Calculated properties

* orthorhombic Ag3Sn (space group No. 63): SG4 (remark: doubtful: it includes the strain energy of another functional's geometry) formation energy -0.01 eV per atom [experiment: Ag3Sn (Pmmn): formation enthalpy = -18.76 kJ/mol (298.15 K, solid-state EMF at 327-427 K)]
* orthorhombic BrFOSn2 (space group No. 67): MS-B86bl (remark: doubtful: it includes the strain energy of another functional's geometry) formation energy -1.27 eV per atom
* cubic ordered Pd3Al0.5In0.5 (space group No. 225): optB88-vdW formation energy -0.49 eV per atom
* ZnGa4Al5 (space group P2/m): hybrid DFT (HSE06) (remark: doubtful: it includes the strain energy of another functional's geometry) formation energy 0.06 eV per atom
* monoclinic S7Se3Sn3Zr2 (space group No. 8), two-dimensional (2D) nanosheet, 1 layer: rVV10 formation energy -0.79 eV per atom
* monoclinic Cd3Hg2Se2Te8Zn5 (space group No. 6): PET-OMat-S (machine-learned potential) formation energy -0.42 eV per atom
* tetragonal Si4W3 (space group No. 139): PET-MAD-S 1.6 (machine-learned potential) formation energy -0.25 eV per atom
* monoclinic HfS4Sn (space group No. 15), two-dimensional (2D) nanosheet, 1 layer: rVV10 formation energy -0.96 eV per atom
* In5N2PAs2 (space group Imm2): mBEEF (remark: doubtful: it includes the strain energy of another functional's geometry) formation energy -0.05 eV per atom
* monoclinic ordered Nb2Te2.5S0.5 (space group No. 8): DFT-PBEsol formation energy -0.56 eV per atom
* trigonal Ba2MgSn6 (space group No. 164): MACE-MPA-0 (machine-learned potential) formation energy -0.44 eV per atom
* orthorhombic MgPd3Sr3 (space group No. 63): hybrid DFT (HSE06) formation energy -0.68 eV per atom
* monoclinic Ag2Au3Sn (space group No. 5): DFT (r2SCAN) formation energy -0.04 eV per atom
* triclinic AgAuNa2Pb2Se4 (space group No. 2): hybrid DFT (HSE06) formation energy -0.63 eV per atom
* monoclinic Cs2F4O2W (space group No. 12): DFT-PBEsol formation energy -2.59 eV per atom
* monoclinic NbO14TaY6 (space group No. 5): MACE-MPA-0+D3(BJ) (machine-learned potential) formation energy -3.58 eV per atom
* orthorhombic Al5MnRh6 (space group No. 65): MACE-MPA-0 (machine-learned potential) formation energy -0.98 eV per atom
* orthorhombic B4CrW3 (space group No. 44): DFT-PBEsol formation energy -0.46 eV per atom
* Cs2SrSn2Se4 (space group C2/m): PBEsol+D3 (remark: doubtful: it includes the strain energy of another functional's geometry) formation energy -1.12 eV per atom
* tetragonal BaPb3S3Se (space group No. 139): hybrid DFT (HSE06) formation energy -0.98 eV per atom
* triclinic BCrF6In (space group No. 1): OFR2 (remark: doubtful: it includes the strain energy of another functional's geometry) formation energy -2.32 eV per atom
* tetragonal AgLaO (space group No. 129): DFT-PBEsol formation energy -1.98 eV per atom
* BaAg2 (space group P6/mmm): DFT (r2SCAN) formation energy -0.29 eV per atom
* Sr4Zn4Bi3AsF4 (space group I4mm): r²SCAN+D3(BJ) (remark: doubtful: it includes the strain energy of another functional's geometry) formation energy -1.93 eV per atom
* monoclinic Ca4Co4GeN2Si (space group No. 12): mBEEF (remark: doubtful: it includes the strain energy of another functional's geometry) formation energy -0.56 eV per atom
* monoclinic GePb2SeTe2 (space group No. 15): DFT-PBEsol formation energy -0.29 eV per atom
* monoclinic Ca6LiN3Na2Te3 (space group No. 12): DFT (r2SCAN) formation energy -1.21 eV per atom
* tetragonal Al4CoGe2Y2 (space group No. 139): N12 formation energy -0.70 eV per atom
* tetragonal In3PdSc4 (space group No. 123): LAK formation energy -0.56 eV per atom
* monoclinic CaMgO16P4Sn2 (space group No. 12): MACE-MPA-0 (machine-learned potential) formation energy -2.43 eV per atom
* monoclinic Ag3Cu4 (space group No. 8): PET-OMAD-S (machine-learned potential) formation energy 0.08 eV per atom
* orthorhombic CoFe5Pd2Pt2 (space group No. 25): PET-OMat-S (machine-learned potential) formation energy -0.10 eV per atom